First-principles data

According to r2SCAN+rVV10, the (0001) surface of 2H-TaS2 (P63/mmc) has an electron work function of 6.12 eV. In experiments on TaS2 (P63/mmc), the work function is 5.6 eV.
According to r2SCAN, tetragonal VS2 (I-4m2, #119) has a magnetization M of 0.33 μB/atom.
According to r2SCAN, tetragonal Ta7W (P-4m2, #115) has a theoretical density of 16.57 g/cc, a cohesive energy of the solid of 7.92 eV/atom and a total DOS at the Fermi energy of 1.093 per eV per atom.
According to r2SCAN, tetragonal K2P2TeO8 (P4bm, #100) has a magnetization M of 0.00 μB/atom.
According to r2SCAN+rVV10, orthorhombic ordered FeSe1.5S0.5 (Pmn2_1, #31) has an average volume per atom of 15.5 Å³ per atom.
At the r2SCAN+D4 level, triclinic SiB2C4SOClF27 (P1, #1) shows a shear modulus of 2 GPa and an elastic modulus (E) of 6 GPa.
According to r2SCAN, orthorhombic MgGa2SiN4 (Pmn2_1, #31) has a theoretical density of 4.69 g/cc, an E_hull (compound itself excluded from the hull) of 6 meV per atom and a cohesive energy of the solid of 4.91 eV/atom.
At the r2SCAN level, tetragonal Nb2MoTc2 (P4mm, #99) shows a compression modulus of 255 GPa.